At the r2SCAN level, N substituting for O in Sr2ZrAlO6 (I4/mmm) (1 in 18) shows a lattice parameter a of 5.621 Å, a length of lattice vector c of 7.941 Å, a mean distance between the dopant and its 2 nearest neighbours of 2.072 Å and a ΔV/V (per-atom volumes) of 0.591 %.
At the r2SCAN+D4+SOC level, an As_{P} center (site 6 of 6) in Ga2InP3 (No. 6) (site fraction 1/12) shows an energy of substitution of 0.16 eV.
According to r2SCAN+SOC, a V_{Ge}^{0} center (site 6 of 8) in Ge8Si3Sn (No. 8) (vs. pure elements, 24 atoms/cell) (remark: doubtful: it includes the strain energy of another functional's geometry) has an E_form of 2.50 eV.
According to HSE06, a (010)-oriented double perovskite MnNiO6Sc2 surface (film thickness 10.7 Å) (remark: not the ground state) has an EA of 4.17 eV.
At the PBEsol level, CoGeNiSi (No. 25) shows a formation energy from the elements of -0.36 eV atom⁻¹.
According to PBEsol, a (010)-oriented NbO8TaV2 surface (No. 71) (film thickness 9.8 Å) has a surface formation energy of 1.01 J/m^2.
According to HSE06, LaTaO4 (Cmc21) has a lattice parameter a of 3.940 Å, a b lattice parameter of 14.80 Å, a length of lattice vector c of 5.633 Å, a volumetric mass density of 7.763 g/cm^3, a ⟨dNN⟩ of 2.020 Å and a mean bond length at the Ta site for 6-fold coordination of 1.984 Å. Experiment gives it a = 3.948, b = 14.688, c = 5.679 Å (diffraction, on the paper's own axes).
At the HSE06+D3(BJ) level, a two-dimensional (2D) nanosheet of MoReS6Ti (No. 8) (thickness of 2 layers) shows a mean density of states in a window of roughly ±0.2 eV centred on EF of 0.108 states/eV per atom.
At the r2SCAN+rVV10 level, Ni substituting for In (site 1 of 3) in In7Te10 (R32) (1 in 14) (remark: doubtful: it includes the strain energy of another functional's geometry) shows an energy of substitution of 1.88 eV.
At the MS-PBEl level, Pb substituting for Al (next to 10 Al, 1 Mo and 1 Ta) in TaMoCo3Al7 (P1) (1 in 21) shows a mean density of states in a window of roughly ±0.4 eV centred on EF of 0.660 states/eV per atom.
At the HSE06 level, a (110)-oriented Al5Cu2Ni2Ru surface (No. 123) (film thickness 6.3 Å) shows an electron work function of 4.74 eV.
At the HSE06 level, a neutral Mg interstitial in MgZn3Se3Te (P3m1) (32-atom cell) shows a maximum atomic displacement in the host lattice of 3.023 Å.
According to r2SCAN+SOC, Au4Cu3 (No. 139) has a mean density of states in a window of roughly ±0.2 eV centred on EF of 0.292 states/eV per atom.
According to SevenNet-0 (machine-learned potential), LuO3Sc (No. 62) has a mean atomic volume of 12.1 Å3/atom.
At the r2SCAN+SOC level, a neutral Au interstitial in Au3In (Pm-3m) (32-atom cell, Au-rich) (remark: doubtful) shows an E_form of 1.60 eV.
At the r2SCAN+SOC level, a Bi_{Si} center in B2 FeSi (site fraction 1/16) shows an energy of substitution of 6.74 eV.